MS2 predicts that hcp scandium has a volume of 24.8 Å³/atom. In experiments on it, the volume is 24.81 Å³/atom (diffraction).
revPBE gives olivine lithium iron phosphate (remark: in its own antiferromagnetic order) a net moment of 0.00 μB/atom. As measured, it has a saturation moment per atom of 0.6286 μB (orthorhombic olivine, single crystal, in a saturating field, 5 K, pulsed-field magnetization).
r²SCAN gives scheelite-type calcium molybdate in I41/a an energy of formation of -2.75 eV/atom. Measurements on it find a formation enthalpy of -1541.4 kJ/mol (single crystal, 298 K).
B3LYP predicts that euclase (BeAlSiO4(OH)) has a calculated least direct gap of 7.91 eV.
PBE0 predicts that bromellite (beryllium oxide) has a static permittivity of 6.9. In experiments on it, the static permittivity is 6.4 (ceramic, 298 K).
PBE predicts that LiSrAlF6 in P-31c has an isotropic shear modulus of 29.5 GPa, an isotropic Young's modulus of 75.8 GPa, an isotropic Poisson's ratio of 0.283, an elastic constant C11 of 95.4 GPa, an elastic constant C12 of 35.1 GPa and an elastic constant C13 of 42.0 GPa. Measurements on it find a Young's modulus of 109 GPa (trigonal, 300 K).
LDA predicts that rubidium copper vanadium sulfide (Rb2CuVS4) in Fddd has an energy of formation of -1.08 eV/atom.
SCAN predicts that Bi2MnTe4 (manganese bismuth telluride) in R-3m has a calculated least direct gap of 0.70 eV. Measurements on it find a band gap of 0.17 eV (single crystal, 30 K, infrared interband onset).
r2SCAN0 gives NaGe3P3 in Pmc21 a calculated least direct gap of 2.91 eV.
r2SCAN0 gives FeGa3 (iron trigallide) in P42/mnm an energy of formation of 0.18 eV/atom. As measured, it has a formation enthalpy of -99.2 kJ/mol (powder, 298 K, direct synthesis calorimetry).
HSE06 predicts that Ba2EuSbO6 in Fm-3m (at the r²SCAN equilibrium geometry) (remark: on the structure from r²SCAN, of the electrons alone, at long wavelengths) has a refractive index of 1.97 and a birefringence of 0.000.
LDA, Reuss's bound, as under hydrostatic pressure gives gray arsenic a bulk modulus of 56 GPa. Experimentally, it has a bulk modulus of 59 GPa.
vdW-DF3-opt2 predicts that intermetallic HoRh in Pm-3m has a volume of 19.2 Å³/atom. Experimentally, it has a volume of 19.26 Å³/atom (diffraction).
G0W0@r2SCAN predicts that CsSbSe2 in P21/c (r2SCAN+rVV10 optimized structure) has a calculated band gap of 2.37 eV.
PET-OMat, Reuss's bound at 300 K, on a structure that the potential relaxed and DFT didn't gives chalcopyrite copper gallium telluride in I-42d a bulk modulus of 45 GPa. When it is measured, the bulk modulus is 44 GPa (chalcopyrite).
r2SCAN+D4 predicts that zincblende cadmium telluride in F-43m (remark: without LO-TO splitting) has a top optical phonon of 139 cm-1. Experimentally, it has a highest zone-centre phonon of 141 cm⁻¹ (Raman scattering).